A15 V3Si (Pm-3n): calculated and measured properties

Longitudinal speed of sound
- calculated, SevenNet-l3i5 (machine-learned potential): 6.585 km/s
- calculated, r²SCAN: 6.691 km/s
- calculated, PET-OMat-S (machine-learned potential): 6.802 km/s
- calculated, PET-OMAD-S (machine-learned potential): 7.109 km/s
- calculated, PBEsol: 6.531 km/s
- expt.: 7.12 km/s (by ultrasound)

Thermal expansion at 300 K
- calculated, PBEsol: 7.203 10⁻⁶/K
- calculated, PET-OMAD-S (machine-learned potential): 8.454 10⁻⁶/K
- expt.: 8 10⁻⁶/K (A15, Cr3Si type)

C11
- calculated, rVV10: 257 GPa
- calculated, PBEsol: 247.2 GPa
- calculated, AM05: 252 GPa
- calculated, rev-vdW-DF2: 237 GPa
- calculated, PBE: 239 GPa
- calculated, PET-OMat-S (machine-learned potential): 241.9 GPa
- calculated, LDA: 246 GPa
- calculated, r²SCAN: 246.8 GPa
- calculated, SevenNet-l3i5 (machine-learned potential): 249 GPa
- calculated, vdW-DF3-opt2: 239 GPa
- calculated, HSE06: 312 GPa
- calculated, revTPSS: 268 GPa
- calculated, PBE+D3: 266 GPa
- calculated, vdW-DF-cx: 246 GPa
- expt.: 233.6 GPa (single crystal, 77 K, ultrasonic)
- expt.: 287.3 GPa (A15, single crystal, 298 K)